Calculations on BiSbSe2Te (R3m, rhombohedral) with PBEsol+D3 yield a volume of 27.8 Å³ per atom. With DFT-PBEsol, we obtain for RhMo (R-3m, rhombohedral) (biaxially strained by +1% in the (0001) plane) a volume of 14.6 Å³ per atom. With DFT-PBEsol, we obtain for CdGeAs4P2 (P-6m2, hexagonal) (pressure: 12 GPa) a volume of 16.7 Å³ per atom. Calculations on Sr2TiN2F2 (I4/mmm) (at 10 GPa) with DFT-PBE yield a volume of 14.0 Å³ per atom. With PET-OMat-S (machine-learned potential), we obtain for LuNi2B2C (I4/mmm) a volume of 10.5 Å³ per atom. With PET-OMAD-S (machine-learned potential), we obtain for SiGe2N4 (P21/m, monoclinic) (biaxially strained by +1.5% in the (001) plane) a volume of 11.9 Å³ per atom. When BeLi2SiO4 (Pc) is measured, the volume is 8.88 Å³/atom (diffraction). With MACE-MPA-0 (machine-learned potential), we obtain for liberite (BeLi2SiO4) a volume of 9.2 Å³ per atom. Calculations on CdZnTe2 (P-4m2) (-2.4% biaxial strain in the (110) plane) with bond-order (force field) yield a volume of 29.9 Å³ per atom. Calculations on ordered Ge0.25Si0.75 (R3m, rhombohedral) (biaxially strained by +1.5% in the (0001) plane) with DFT-PBEsol yield a volume of 21.1 Å³ per atom. Calculations on spinel Ni2MgO4 with DFT-PBE yield a volume of 10.2 Å³ per atom. Calculations on SnMg3 (Pm-3m, cubic) with DFT-PBEsol yield a volume of 22.0 Å³ per atom. With MACE-MPA-0+D3(BJ) (machine-learned potential), we obtain for Y4As2S3 (P-6m2, hexagonal) a volume of 25.0 Å³ per atom. With MACE-MPA-0 (machine-learned potential), we obtain for Ge2COS (Cc, monoclinic) (biaxially strained by +1.5% in the (001) plane) a volume of 18.2 Å³ per atom. With DFT (LDA), we obtain for Ge5Si (Imm2) a volume of 21.4 Å³ per atom. With revPBE, we obtain for AgCo7Ta4 (C2/m, monoclinic) a volume of 13.6 Å³ per atom. With PBE+U, we obtain for TiNi3Li3O8 (C2/c, monoclinic) a volume of 9.4 Å³ per atom. Experiment gives Bi2Mg2Ca (P-3m1) a volume of 29.76 Å³/atom (diffraction). Calculations on Bi2Mg2Ca (P-3m1, trigonal) with SevenNet-0 (machine-learned potential) yield a volume of 31.0 Å³ per atom. With PBE+U, we obtain for Fe4Gd3Ge4 (Immm, orthorhombic) a volume of 17.9 Å³ per atom. Calculations on In2TlLiC2 (P-6m2, hexagonal) with DFT-r2SCAN yield a volume of 18.3 Å³ per atom. Calculations on Ga5Al3As4Sb4 (Cm) with DFT (LDA) yield a volume of 25.0 Å³ per atom. Measurements on PtCs2Cl6 (Fm-3m) find a volume of 29.35 Å³/atom (diffraction). With SevenNet-l3i5 (machine-learned potential), we obtain for vacancy-ordered double perovskite PtCs2Cl6 (Fm-3m, cubic) a volume of 32.6 Å³ per atom. Calculations on Sn8AuPd (C222, orthorhombic) (biaxially strained by +3% in the (100) plane) with DFT-r2SCAN yield a volume of 25.5 Å³ per atom. In experiments on unstrained RhMn (Pm-3m), the volume is 14.10 Å³/atom (diffraction). Calculations on B2 RhMn (biaxially strained by +1% in the (001) plane) with revPBE yield a volume of 14.4 Å³ per atom. With Stillinger-Weber (force field), we obtain for ordered ZnTe0.75S0.25 (Cm, monoclinic) (P1 ordering, 46% unlike pairs) a volume of 26.1 Å³ per atom.